First-principles data

At the r2SCAN+rVV10 level, orthorhombic Sc5As4Se [Immm, orthorhombic] shows a net spin moment of 0.00 μB/atom.
According to r²SCAN, cubic In3Al5O12 [Ia-3d, cubic] has a surface energy γ of the (001) face with its energetically favored termination of 1.43 J/m².
At the r²SCAN level, HfTi4N5 [R-3m] shows a crystallographic density D_x of 7.33 g/cm3, a decomposition energy ΔE_d (compound minus competing phases) of 60 meV/atom, a cohesive energy of 6.78 eV atom⁻¹ and a total density of states (TDOS) at E_F of 0.36 per eV per atom.
At the r2SCAN+U, scaled to measurement level, cubic SrHfF6 [Fm-3m, cubic] shows a Mn²⁺ emission energy (r2SCAN+U) of 2.43 eV.
At the r²SCAN level, cubic Nb3Ir [Pm-3n, cubic] shows an average volume per atom of 17.1 A^3/atom. As measured, Nb3Ir (Pm-3n) has a volume of 16.89 Å³/atom (diffraction).
According to HSE, GdVO4 [I41/amd] has a calculated band gap E_g of 4.62 eV.
At the r²SCAN level, cubic Y4Rh3Pd9 [Pm-3m, cubic] shows a calculated band gap E_g of 0.00 eV.
According to r²SCAN, monoclinic NbMoAs2S4 [P21/c, monoclinic] has a shear elastic modulus of 24 GPa and a Young's modulus E of 59 GPa.